Computed values

At the DFT (r2SCAN) level, Sr2Fe(CN)2 in Ibam shows a mean atomic volume of 14.3 Å³/atom.
At the r²SCAN+rVV10 level, C18H10Cr2O6 in P21/c shows a mean atomic volume of 10.6 Å³/atom.
According to r²SCAN+rVV10, Li3UTe4 in P2/c has a mean atomic volume of 27.1 Å³/atom.
According to DFT (r2SCAN), KPb2CuF8 in P-1 has a mean atomic volume of 16.8 Å³/atom.
At the DFT (r2SCAN) level, La2ZnSi in Imm2 shows a mean atomic volume of 24.9 Å³/atom.
According to DFT (r2SCAN), ZnSe3O9 in Cc has a mean atomic volume of 15.3 Å³/atom.
According to DFT (r2SCAN), Sr3In7Ga2 in Cmmm has a mean atomic volume of 27.9 Å³/atom.
At the r²SCAN+rVV10 level, KAg3VTe4 in R3m shows a mean atomic volume of 31.1 Å³/atom.
In the lab, TlInS2 (P63/mmc) shows a volume of 23.63 Å³/atom (diffraction). According to DFT (r2SCAN), thallium indium disulfide-III has a mean atomic volume of 24.2 Å³/atom.
At the DFT (r2SCAN) level, ordered Ba0.75Ca0.25 in P2/m shows a mean atomic volume of 58.9 Å³/atom.
According to DFT (r2SCAN), zirconium phosphate sulfate in Pc has a mean atomic volume of 14.8 Å³/atom.
According to DFT (r2SCAN), Ni2RhSe4 in Imma has a mean atomic volume of 18.2 Å³/atom.
At the DFT (r2SCAN) level, Rb2AsF6 in Fm-3m shows a mean atomic volume of 17.7 Å³/atom.
According to DFT (r2SCAN), RbScF4 in Cmcm has a mean atomic volume of 17.7 Å³/atom.
At the DFT (r2SCAN) level, Ba3Au4 in Cmcm shows a mean atomic volume of 30.7 Å³/atom.
At the DFT (r2SCAN) level, Ca2AgP in P21/m shows a mean atomic volume of 24.0 Å³/atom.